{"compound": "InSb3Se3Te3", "system": "sheet", "method": "HSE06@PBE", "remark": "doubtful", "electron affinity [eV]": 4.7}
{"compound": "InAlAsBi(11-20) surface", "space_group": "R3m", "system": "slab thickness = 20.1 Å", "method": "PET-OMAD-S (machine-learned potential)", "surface energy [J/m²]": 0.4}
{"compound": "Hf2TiN3", "space_group": "P-3m1", "system": "(10-10) surface, 8.2 Å film", "method": "PBE", "surface energy [J/m²]": 2.6}
{"compound": "ordered Zr0.5Ti0.5N", "space_group": "Pmmn", "system": "neutral nitrogen vacancy defect (next to 4 Ti and 2 Zr), 32 atoms/cell", "method": "PBEsol", "density of states within about 0.4 eV of the Fermi level [states/eV per atom]": 0.391}
{"compound": "LaPt2GeSi", "space_group": "Pmm2", "system": "(010) surface, 6.5 Å film", "method": "PBE", "remark": "doubtful: it includes the strain energy of another functional's geometry", "surface energy [J/m²]": 1.2}
{"compound": "L10 FeNi", "method": "revPBE", "remark": "doubtful: the cell and its end members may not have kept one structure", "energy of mixing from Ni and Fe in the Fm-3m structure [meV/atom]": -195.8}
{"compound": "rhombohedral chromium(III) chloride", "method": "RPBE", "magnetic moment [μB per atom]": 0.8, "experimental value": "saturation moment per atom = 0.75 μB (rhombohedral low-temperature phase, in a saturating field, 2 K, magnetization)"}
{"compound": "face-centered cubic rhodium(110) surface", "system": "slab thickness = 5.3 Å", "method": "PBEsol", "mean distance to the nearest neighbour [Å]": 2.584, "distance between the film's outermost nuclei [Å]": 3.754, "shortest distance between two atoms [Å]": 2.584}